First-principles data

Ca₃Ir₈B₆ (Fmmm) by r2SCAN => magnetic moment per atom 0.00 μB/atom
YRe₂ (R3̄m) by r2SCAN => magnetic moment per atom 0.00 μB/atom
Sc₂TiRh₅Al₂ (R3̄m) by r2SCAN => magnetic moment per atom 0.00 μB/atom
monoclinic ferroelectric Sn₂P₂S₆ by LDA => magnetic moment per atom 0.00 μB/atom
LaPt₂Al (Cmcm) by r2SCAN => magnetic moment per atom 0.00 μB/atom
MgAu₂O₄ (I4₁) by r2SCAN => magnetic moment per atom 0.00 μB/atom
cotunnite-type CaCl₂ by r2SCAN+rVV10 => magnetic moment per atom 0.00 μB/atom
CoSn(BO₃)₂ (R3̄) by PBE => magnetic moment per atom 0.00 μB/atom; vs expt.: saturation moment per atom 0.213 μB (powder, in a saturating field, 1.8 K, saturation magnetization in fields up to 14 T)
BaPaUO₆ (P4₂/mmc) by r2SCAN+U (remark: the magnetic order is undecided) => magnetic moment per atom 0.11 μB/atom
elpasolite Rb₂KFeF₆ by PBE0 => magnetic moment per atom 0.00 μB/atom
Ga₂O₃ (Pnma) by r2SCAN+U => magnetic moment per atom 0.00 μB/atom
BaPdCl₄ (I4/mcm) by r2SCAN+rVV10 => magnetic moment per atom 0.00 μB/atom